Simulation summary

When Mn2O3 (Ia-3) is measured, the bulk modulus is 169.1 GPa (powder, synchrotron X-ray diffraction in a diamond anvil cell). When bixbyite manganic oxide (space group Ia-3) is calculated with DFT (PBEsol), the bulk modulus K is 190 GPa.
When LuNiC2 (space group P4/nmm) is calculated with DFT (PBEsol), the E_f is -0.34 eV atom⁻¹.
We ran r²SCAN+D3(BJ) on ClHSTi (space group R3m) and found that its harmonic mean of the directional hole effective masses is 1.105 m_0 and its median energy of optical transitions is 4.423 eV.
We ran DFT-LDA on BaIrO6Si (space group P312) (shear strain of +2.25% between the [0001] and [11-20] directions) and found that its density of electronic states g(E) within roughly 0.2 eV on either side of the Fermi level is 0.761 states/eV per atom, its DOS spin polarization near EF is 14.77 % and its largest single-site spin moment (m_max) is 0.346 μB.